First-principles data

| Crystal | Symmetry | System | Theory | Remark | Result | measured |
|---|---|---|---|---|---|---|
| cubic Y2O3 | Ia-3 | - | r²SCAN | - | density 5.02 g/cm³; energy above competing phases -552 meV/atom; cohesive energy 7.22 eV/atom | density 5.01 g/cm³ (298 K), cohesive energy 7.21 eV per atom (with the zero-point motion left in, extrapolated to 0 K, from enthalpies of formation and atomisation) |
| aluminium arsenate | P2/c | - | r²SCAN | - | formation energy -2.1 eV per atom | AlAsO4 (P3121): formation enthalpy -1431.1 kJ/mol, or -2.4721 eV/atom (298.15 K) |
| B2 F7 Rb1 | Pc | - | r2SCAN+rVV10 | - | net magnetic moment 0.0 μB per atom | - |
| BaCaTi2O6 | R3 | - | r²SCAN | - | density 4.99 g/cm³; energy above competing phases 44 meV/atom; cohesive energy 6.44 eV/atom | - |
| actinium triiodide | P6₃/m | - | DD-r2SCANH with spin-orbit coupling | - | excess of the least direct gap over the band gap by DD-r2SCANH 0.00 eV | - |
| O6 Ra1 Sr1 Zr2 | P4/mmm | - | r2SCAN+rVV10 | - | net magnetic moment 0.0 μB per atom | - |
| LiSbTe2 | R-3m | - | r2SCAN+rVV10 | - | volume 28 Å³ per atom | - |
| As1 H1 Si1 | Cmc2₁ | - | a calculation of effective masses (r2SCAN on HSE06+D3's structure, without spin-orbit coupling) | - | hole mass in the lightest direction 0.85 mₑ; hole mass in the heaviest direction 1.68 mₑ; holes' distance to the next band at their edge 0.43 eV; electrons' least distance to the next band, among the states near their edge 0.92 eV; holes' least distance to the next band, among the states near their edge 0.15 eV | - |
| Cl2 Se2 Zr1 | C2/m | - | r2SCAN+rVV10 | - | mean electron effective mass 0.53 electron masses | - |
| Cs2Sr(TeO3)2 | R-3m | - | r2SCAN+rVV10 | - | volume 22 Å³ per atom | - |
| Cu1 Sc1 Si1 | Pmma | - | r²SCAN | - | formation energy -0.4 eV per atom | - |
| C1 I2 Y2 | R-3m | - | r2SCAN+rVV10 | - | mean mass of the heavier carrier 0.74 mₑ | - |
| RbKNa2Te4 | P-6m2 | - | r²SCAN | - | density 3.54 g/cm³; energy above competing phases 55 meV/atom; cohesive energy 2.52 eV/atom | - |
| Ga1 Ni5 Pd1 Te2 | I4mm | - | PBEsol | - | net magnetic moment 0.0 μB per atom | - |
| Pt2InAs | P-6m2 | - | PBEsol | - | net magnetic moment 0.0 μB per atom | - |
| cubic Hf3N4 | I-43d | temperature: 300, bands: hse06, carriers: electrons, doping: 19 | strained cells' stresses (r2SCAN) | - | longitudinal modulus, as AMSET was given it 372 GPa | - |
| Be1 Cs1 H3 | Pnma | - | the Bethe-Salpeter equation (on r2SCAN's bands) | - | binding energy of the lowest singlet exciton by the Bethe-Salpeter equation 0.986 eV; height of the first bright exciton above the lowest singlet 0.000 meV; total oscillator strength of the first bright exciton 0.95 per nm³; best-polarised oscillator strength of the first bright exciton 2.9 per nm³; height of the lowest singlet exciton above the lowest triplet 210.0 meV | - |
| sodium tetrahydrogallate | I4₁/a | - | r²SCAN | - | volume 12 Å³ per atom | NaGaH4 (Cmcm): volume 13.32 Å³/atom (diffraction) |
| B2 Ca2 Mg1 O6 | C2/m | - | r²SCAN | - | density 3.24 g/cm³; energy above competing phases 7 meV/atom; cohesive energy 6.26 eV/atom | - |
| Li1 N2 Ta1 | P6₃/mmc | - | r2SCAN+rVV10 | - | density 8.51 g/cm³; cohesive energy 6.12 eV/atom | - |
| F5 Pd1 Rb3 | P4/mbm | - | r²SCAN | - | highest vibration at Γ, without the longitudinal shift 542 cm⁻¹ | - |
| P2 Se1 Zn4 | I-4m2 | - | DD-r2SCANH with spin-orbit coupling | - | excess of the least direct gap over the band gap by DD-r2SCANH 0.00 eV | - |
| In2 Li1 | P-3m1 | - | r²SCAN | - | phonon-limited resistivity at 300 K along the best direction 12.02 μΩ cm; ratio of the highest to the lowest resistivity by direction 3.38; phonon-limited resistivity at 77 K by Ziman's formula in r2SCAN 3.39 μΩ cm; rise of the phonon-limited resistivity with temperature at 300 K in r2SCAN 0.345 % per K; Drude lifetime of the electrons at 300 K in r2SCAN 6.5 fs; plasma energy in r2SCAN 6.91 eV | - |
| Be1 La1 Si3 Th1 | Imm2 | - | linear response in PBEsol | - | electron-phonon coupling λ 0.23 | - |
| Al1 Ca3 Sb3 | Pnma | - | r2SCAN+rVV10 | - | density 4.15 g/cm³; energy above competing phases -12 meV/atom; cohesive energy 3.70 eV/atom | density 4.14 g/cm³ (orthorhombic, calculated from X-ray cell) |
| LiSbTeO6 | R3 | - | vdW-DF-cx | - | formation energy -1.4 eV per atom | - |
| Al1 Bi1 Po1 | R-3m | - | r2SCAN+rVV10 | - | formation energy -0.1 eV per atom | - |
| P3 Rb2 Rh4 | I4/mmm | - | r²SCAN | - | net magnetic moment 0.0 μB per atom | - |
| Ag2 As1 Se4 Tm1 | P2 | - | r²SCAN | 4f moments left out | net magnetic moment 0.0 μB per atom | - |
| C3 Lu1 Tb1 W2 | Cm | - | PET-OMat, quasi-harmonic to first order, on a structure that the potential relaxed and DFT didn't | - | mean linear thermal expansion at 300 K by a learned potential 5.5 10⁻⁶/K; mean linear thermal expansion from 300 to 1000 K by a learned potential 6.3 10⁻⁶/K; mean Grüneisen parameter at 300 K by a learned potential 1.18; thermal pressure coefficient at 300 K by a learned potential 2.69 MPa/K | - |
| Ge1 Li1 | P4/mmm | compare: structure | PBE | - | volume in PBE 15.89 Å³ per atom; formation energy in PBE -0.276 eV per atom | Ge1 Li1 (I41/a): volume 17.23 Å³/atom (293 K, diffraction) |
| LiPd4H3 | I-4m2 | - | phonons alone in PBEsol, at 300 K | - | mean free path of electrons at 300 K 13.5 nm | - |